Simulation summary

At the HSE06 level, PbGe$_2$O$_6$ in P$\bar{3}$1m shows a calculated E$_g$^dir of 1.74 eV.
At the HSE06 level, VOF$_2$ in Cc shows a cutoff MFP giving half of the total lattice thermal conductivity at 300 K by the BTE with the HSE06 hybrid functional of 7.5 nm and a fraction of the scattering of heat-carrying phonons arising from four-phonon (4ph) processes in an HSE06 Boltzmann transport calculation at 300 K of 13.6 %.
According to G₀W₀@r2SCAN, Ba$_4$In$_2$N in I4$_1$/amd (start: r²SCAN) has a hot-electron lifetime at 2 eV (G0W0) of 5.3 fs, an electron inelastic mean free path λ at 2 eV in the G0W0 approximation of 1.3 nm, a τ$_h$ at 2 eV (G₀W₀) of 3.2 fs, a G0W0 hole inelastic mean free path at 2 eV of 1.0 nm and an electron inelastic mean free path λ at 5 eV in the G0W0 approximation of 0.3 nm.
At the r2SCAN+D4 level, AlS in R3m shows a bulk modulus B of 33 GPa.
According to r2SCAN, MoCoB in Pnma has a ρ$_{calc}$ of 9.11 g/cc, a decomposition energy (negative if stable) of 5 meV/atom, an E$_{coh}$ per atom of 5.90 eV per atom and a DOS at E$_F$ of 0.26 per eV per atom.
At the r2SCAN level, Sr$_3$Ga$_2$As$_4$ in C2/c shows a ρ$_{calc}$ of 4.78 g/cc, a decomposition energy (negative if stable) of -6 meV/atom and an E$_{coh}$ per atom of 3.56 eV per atom. In the lab, Sr3Ga2As4 (C2/c) shows a density of 4.847 g/cm³ (single crystal, 200 K, calculated from X-ray cell).
According to r2SCAN+U, with HSE06's ε∞, Mn3TeO6 in R-3 has a low-frequency dielectric constant of 12.
At the r2SCAN level, MgMnPd$_6$ in I4mm shows a mean atomic volume of 15 Å^3/atom.
According to derived from AMSET without the carriers' screening of phonons (r2SCAN's bands fitted to HSE06's, with spin-orbit coupling), and from the phonons' Boltzmann equation (r2SCAN+rVV10), HgBeTe2 in No. 122 has a figure of merit zT at 600 K and optimal electron doping, with κ$_l$ scaled from its 300 K value of 1.069.
At the r2SCAN level, MgPt$_7$Ge$_2$ in I4/mmm shows a mean atomic volume of 16 Å^3/atom.
At the r2SCAN+U level, BaMgScF7 in No. 14 shows a net magnetic moment μ of 0.0 μB per atom.
At the r2SCAN level, HgAuS in C2/m shows a ρ$_{calc}$ of 9.55 g/cc and a decomposition energy (negative if stable) of -11 meV/atom.
At the PBEsol level, Sc4C2As in Cmcm shows an E$_f$ of -0.8 eV per atom.
At the r2SCAN level, FeRu$_8$ in I4/mmm shows a mean atomic volume of 13 Å^3/atom.
At the r2SCAN level, cubic TaC shows a modulus of rigidity of 232 GPa and a Young's modulus E of 567 GPa. In experiments on it, the shear modulus is 221 GPa and the Young's modulus is 560 GPa.
According to Boltzmann equation in PET-MAD, on a structure that the potential relaxed and DFT didn't, orthorhombic CaTiO3 in Pnma (temperature: 300) has a MLIP-BTE fraction of phonon thermal conductivity arising from intermode tunneling at 300 K of 31.00 %, a fraction of the scattering of heat-carrying phonons arising from four-phonon (4ph) processes at 300 K in a Boltzmann transport calculation with a machine learning interatomic potential (MLIP) of 17.0 %, a κ-weighted median phonon MFP (MLIP, BTE, 300 K) of 3.0 nm, a lattice thermal conductivity along the a axis at 300 K from the Boltzmann transport equation with a machine learning interatomic potential of 4.61 W/(m·K), a lattice thermal conductivity along the b axis at 300 K from the Boltzmann transport equation with a machine-learning potential of 4.54 W/(m·K) and a lattice thermal conductivity along the c axis at 300 K (BTE, MLIP) of 4.41 W/(m·K). Experiment gives CaTiO3 (Pnma) a thermal conductivity of 4.06 W/(m K) (polycrystal, 95.2% dense, 320 K, less the electrons' part, laser flash) and a thermal conductivity of 4 W/(m K) (295 K).